DFT results

When BrCl (space group P3_1) is calculated with HSE06+D3, the computed band gap is 2.91 eV.

We ran HSE on NaBeF3 (space group Cc) and found that its computed band gap is 9.52 eV.

When chalcopyrite CuAlTe2 is calculated with HSE, the computed band gap is 2.26 eV. As measured, CuAlTe2 (I-42d) has a band gap of 2.06 eV (chalcopyrite, 300 K).

We ran HSE on cation-ordered wurtzite Zn3WN4 and found that its computed band gap is 3.85 eV. Measurements on Zn3WN4 (Pmn21) find a band gap of 4.0 eV (powder, diffuse reflectance).

When CuBr (space group Cmcm) is calculated with HSE, the computed band gap is 2.68 eV. Experiment gives CuBr (cubic, F-43m) a band gap of 2.94 eV (300 K, direct).

We ran G0W0 with spin-orbit coupling on wurtzite MgTe (space group P63mc) and found that its computed band gap is 3.88 eV. As measured, it has a band gap of 3.49 eV (β, wurtzite, direct).

We ran HSE on Cs2KTlF6 (space group Fm-3m) and found that its computed band gap is 5.86 eV.

We ran HSE on Pt(CN)2 (space group Cm) and found that its computed band gap is 4.32 eV.

We ran r²SCAN on Sc2Fe2Ge2C (space group C2/m) and found that its computed band gap is 0.00 eV.

When Ag4PbSI4 (space group P3m1) is calculated with HSE, the computed band gap is 2.05 eV.

When Zr2Ge2SbTe (space group P2_1/m) is calculated with r²SCAN, the computed band gap is 0.00 eV.

When Ba2SrNbO5(OH) (space group Cm) is calculated with HSE, the computed band gap is 4.96 eV.

When TaO2F (space group P3_121) is calculated with r²SCAN, the computed band gap is 3.67 eV. In the lab, TaO2F (perovskite-type with empty A site, Pm-3m) shows a band gap of 4.1 eV (powder, diffuse reflectance).

We ran DFT-LDA on PtZnSn (space group F-43m) and found that its computed band gap is 0.00 eV.

When GeTe (space group P63mc) is calculated with DD-RSH-CAM with spin-orbit coupling, the computed band gap is 1.23 eV. Experiment gives GeTe (amorphous) an optical gap of 0.7 eV (298 K, Tauc extrapolation, optical absorption).

We ran HSE on RhTeCl (space group C2/m) and found that its computed band gap is 1.66 eV. As measured, it has a band gap of 0.7 eV (295 K, transmission EELS excitation onset).